Computed values

1. ordered CuIn0.5Al0.5O2 in C2/m, monoclinic, +1.6% uniaxial strain parallel to [010]: PBE conduction-band effective mass 0.54 mₑ
2. ordered Ga0.5Al0.5Sb in P-4m2, tetragonal, constrained to the GaAlBi2 lattice: PET-MAD-S 1.6 (machine-learned potential) bulk elastic modulus 33 GPa
3. Zr4S7Se in Pm: PBE+D3(BJ) (remark: doubtful) conduction-band effective mass 0.58 mₑ
4. VN (vanadium nitride) in P-6m2, hexagonal, constrained to the NbN lattice: PBE (remark: doubtful) density of states N(E) averaged over approximately EF ± 0.2 eV 0.208 states/eV per atom
5. ScGa2AlO6 (scandium gallium aluminum oxide) in R3, rhombohedral, (0001) biaxial strain, ε∥ = -2.25%, ε⊥ = 0: MS2 conduction-band effective mass 0.39 mₑ
6. La2Ta2O9 (lanthanum tantalum oxide) in C2/m, monoclinic: HSE03 calculated E_gap 0.0 eV
7. Ta3Si5Ge8 in Pmm2, orthorhombic: PBE theoretical density 5.813 g/cm^3, mean NN distance 2.453 angstrom, lattice parameter a 3.894 angstrom, lattice parameter b 7.736 angstrom, length of lattice vector c 11.99 angstrom, average nearest-neighbor distance at the 4-coordinate Ta site 2.602 angstrom
8. Cr2MoN3 (chromium molybdenum nitride) in Immm, orthorhombic: PBE volume per atom 9 Å³ per atom
9. ordered In0.5Al0.5As0.5P0.5 in Pm, monoclinic: PBE enthalpy of formation -0.4 eV atom⁻¹
10. KBiZr2O6 in Pmm2: PBE0@PBE calculated Eg^dir 5.541 eV
11. Cd2BiCl (cadmium bismuth chloride) in R3m, rhombohedral: PBE+D3(BJ) density of states N(E) averaged over approximately EF ± 0.2 eV 0.203 states/eV per atom, ⟨vF⟩ 3.890 10⁵ m/s
12. ordered CuS0.875Se0.125 in P3m1, trigonal: SevenNet-l3i5 (machine-learned potential) bulk elastic modulus 95 GPa
13. PbCNi3 in Pm-3m, cubic, constrained to the MgCNi3 lattice: r2SCAN total magnetic moment per atom 0.0 μB per atom
14. MoRu3 in P-6m2, -1.5% uniaxial strain along [11-20]: PBE density of states N(E) averaged over approximately EF ± 0.2 eV 0.977 states/eV per atom, ⟨vF⟩ 4.663 10⁵ m/s, elastic strain energy 4.011 meV atom⁻¹, uniaxial tensile stress (negative in compression) -5.783 GPa
15. Ga-II in I-43d, cubic, (111) biaxial strain, ε = -1%: PET-OMAD-S (machine-learned potential) volume per atom 18 Å³ per atom [measured: unstrained Ga (Cmcm): volume = 18.68 Å³/atom (257 K, diffraction)]
16. PtTe2 (platinum telluride), 2D form, +2.25% uniaxial strain along the shortest lattice vector, other dimensions fixed: PBE0@PBE electron affinity (EA) 3.8 eV
17. Zr2As3Se in P4mm: PBE enthalpy of formation -1.0 eV atom⁻¹
18. Sr2GaSbO6 in Fm-3m, cubic: HSE06@PBE calculated Eg^dir 2.827 eV
19. LiSbSe2 in Cmme, orthorhombic: PBE highest phonon frequency at q = 0 for the cell used in the calculation 236.7 cm^-1, energy relative to the ordered I41/amd structure 12.55 meV atom⁻¹
20. ordered AlP0.5Sb0.5 in R3m, rhombohedral: PBEsol volume per atom 25 Å³ per atom
21. Sc3AlIn2N6 in P31m: PBEsol conduction-band effective mass 0.23 mₑ
22. 2H-CrSe2, (0001) biaxial strain, ε∥ = +2%, ε⊥ = 0: LDA (remark: without LO-TO splitting) ω_max(Γ) 406 cm^-1
23. NaAgClBr in R3m, rhombohedral, (0001) biaxial strain, ε∥ = +3%, ε⊥ = 0: PBE mean NN distance 2.874 angstrom, smallest first-neighbour distance of bromine 2.881 angstrom, first-shell Br bond distance (max.) 3.135 angstrom
24. HfZrNiSi2 (hafnium zirconium nickel silicide) in I-4m2, tetragonal: PBE density of states N(E) averaged over approximately EF ± 0.2 eV 0.834 states/eV per atom